Task: estimate the vdW-DF-C09 result for Zn substituting for Al (10-fold site) in LaFe4Al8 (C2/m) (1 in 16).
Answer: D(E) averaged from about 0.4 eV below to about 0.4 eV above E_F 0.642 states/eV per atom, degree of spin polarisation around E_F -31.42 %, net spin magnetisation per cell 11.77 μ_B and maximum site-projected spin moment 1.569 μ_B

Q: What does HSE06 give for a substitutional sulfur impurity at the selenium site in alpha-copper indium diselenide (on 1 of 16 sublattice sites)?
A: The computed max. energy gap near E_F is 0.798 eV and the computed E_LUMO − E_HOMO is 0.798 eV.
As measured, undoped CuInSe2 (chalcopyrite, I-42d) has a band gap of 1.05 eV.

Task: estimate the PET-MAD-S 1.6 (machine-learned potential) result for Rb₂Au₂SeTe (Amm2) (remark: without LO-TO splitting).
Answer: highest phonon wavenumber at q = 0 (without LO–TO splitting) 215 cm-1

Task: estimate the PBEsol result for DyAgSi (P-62m).
Answer: a 6.940 Å, c lattice constant 4.180 Å, theoretical density 8.529 g/cc, mean nearest-neighbour distance 2.756 Å and shortest interatomic distance 2.663 Å

Q: What does HLE17 give for a substitutional zirconium impurity at the titanium site (site 2 of 3) in Ti₇VC₄ (R3m) (14.3% Zr doping)?
A: The D(E) averaged from about 0.4 eV below to about 0.4 eV above E_F is 0.788 states/eV per atom.

Task: estimate the r2SCAN result for the (110) surface of Ge2STe (P21/m) (9.9 Å film).
Answer: ionization energy 5.22 eV

Q: What does HSE12 give for the MoRh₄ (110) surface (I4/m) (d_slab = 12.8 Å)?
A: The D(E) averaged from about 0.2 eV below to about 0.2 eV above E_F is 0.674 states/eV per atom.

Q: What does LDA give for a substitutional arsenic impurity at the phosphorus site in U₂PN₂ (P-3m1) (on 1 of 6 sublattice sites) (remark: doubtful: it includes the strain energy of another functional's geometry)?
A: The substitution energy is 0.44 eV.

Task: estimate the LDA (VWN) result for the (001) surface of PuSb (Fm-3m) (15.3 Å film) (remark: doubtful: it includes the strain energy of another functional's geometry).
Answer: surface energy per unit area 0.83 J m⁻²

Q: What does r2SCAN+D3(BJ) give for TiMo₂S₆ (Cm)?
A: The volume per atom is 18.1 Å^3/atom.

Task: estimate the HSE06 result for Cu₂GeSSe₂ (Imm2).
Answer: D(E) averaged from about 0.2 eV below to about 0.2 eV above E_F 0.057 states/eV per atom

Q: What does r2SCAN give for a substitutional lead impurity at the indium site in InSn (P-6m2) (on 1 of 18 sublattice sites)?
A: The substitution energy is 0.02 eV.

Q: What does HSE06 give for the Ca₂Ag (100) surface (I4/mmm) (d_slab = 5.5 Å)?
A: The computed energy gap is 0.00 eV.

Task: estimate the PBEsol result for a substitutional phosphorus impurity at the oxygen site (site 2 of 3) in lead titanate (PbTiO₃) (C2/c) (on 1 of 24 sublattice sites).
Answer: mean shortest interatomic distance from the doping site 2.421 Å and atomic volume change ΔΩ/Ω_0 -0.708 %

Q: What does HSEsol give for the CrPd₃Au (001) surface (C2/c) (d_slab = 9.0 Å) (remark: not the ground state)?
A: The work function φ is 4.93 eV.

Task: estimate the r2SCAN result for the (100) surface of CaPdCuGa2 (I-4m2) (8.5 Å film).
Answer: surface energy per unit area 1.06 J m⁻²

Task: estimate the vdW-DF3-opt2 result for CaCu2AlS4 (I-42m).
Answer: D(E) averaged from about 0.4 eV below to about 0.4 eV above E_F 0.364 states/eV per atom

Q: What does r2SCAN+rVV10 give for the (110) surface of Ta2Ru3Al (P4/mmm) (8.8 Å film)?
A: The surface energy per unit area is 2.60 J m⁻².

Q: What does r2SCAN give for FeSi-type ruthenium monosilicide?
A: The a is 4.705 Å.
In the lab, RuSi (P213) shows a = 4.703 Å (FeSi type).

Task: estimate the r2SCAN result for a neutral sulfur monovacancy (3-fold site) in AuSbOS (P2₁) (32 atoms per supercell).
Answer: computed max. energy gap near E_F 1.498 eV and computed E_LUMO − E_HOMO 1.498 eV

Q: What does DD-RSH-CAM give for CdZn₃S₄ (P-4m2)?
A: The computed max. energy gap near E_F is 3.474 eV and the computed E_LUMO − E_HOMO is 3.474 eV.
When Cd0.25Zn0.75S (alloy, P63mc) is measured, the band gap is 3.2 eV (film, optical absorption).

Task: estimate the optPBE-vdW result for Ti3VPd8 (C2/m).
Answer: computed energy gap 0.00 eV

Task: estimate the HSE06 result for a substitutional iodine impurity at the tellurium site in ZrInTe (P4/nmm) (on 1 of 8 sublattice sites).
Answer: D(E) averaged from about 0.4 eV below to about 0.4 eV above E_F 0.356 states/eV per atom

Task: estimate the HSE06 result for FeCoPd₂Mn₂Ni₂ (P2/m).
Answer: computed energy gap 0.00 eV

Q: What does HSEsol give for a substitutional bismuth impurity at the tellurium site (next to 2 Cu and 2 Zr) in Cu₂ZrTe₃ (C2/m) (on 1 of 12 sublattice sites)?
A: The D(E) averaged from about 0.4 eV below to about 0.4 eV above E_F is 0.190 states/eV per atom.

Task: estimate the r2SCAN result for a substitutional indium impurity at the zinc site in BaMgZn₂Al₂ (P-3m1) (on 1 of 8 sublattice sites).
Answer: a 4.502 Å, c lattice constant 7.962 Å, average nearest-neighbor distance at the 3-coordinate dopant site 2.725 Å and atomic volume change ΔΩ/Ω_0 1.969 %

Task: estimate the r2SCAN result for the La₂SbO₂ (100) surface (I4/mmm) (d_slab = 8.0 Å).
Answer: mean nearest-neighbour distance 2.398 Å, film thickness (nucleus to nucleus) 6.106 Å and shortest interatomic distance 2.225 Å

Task: estimate the r2SCAN+rVV10 result for TiCo₂Al₅ (I4/mmm).
Answer: D(E) averaged from about 0.4 eV below to about 0.4 eV above E_F 0.427 states/eV per atom

Task: estimate the PBEsol result for a substitutional nitrogen impurity at the oxygen site (site 11 of 14) in lanthanum disilicate (La₂Si₂O₇) (P1) (on 1 of 28 sublattice sites) (remark: doubtful: two programs disagree under PBEsol).
Answer: maximum site-projected spin moment 0.543 μ_B

Q: What does HSE06 give for a substitutional iridium impurity at the platinum site (site 2 of 3) in monoclinic Pt₃Si (on 1 of 24 sublattice sites)?
A: The substitution energy is 0.61 eV.

Q: What does MACE-MPA-0 (machine-learned potential) give for InNiF6 (R-3)?
A: The elastic tensor component C44 is 39.83 GPa, the Poisson's ratio (Voigt–Reuss–Hill average) is 0.059, the aggregate compressional wave velocity V_P is 4.009 km/s, the aggregate shear-wave velocity V_S is 2.744 km/s and the θ_D from the mean sound velocity is 367.6 K.

Q: What does PBEsol give for a substitutional zinc impurity at the copper site (next to 7 Al and 7 Cu) in Cu₄Al₃ (R-3) (12.5% Zn doping)?
A: The D(E) averaged from about 0.4 eV below to about 0.4 eV above E_F is 0.276 states/eV per atom.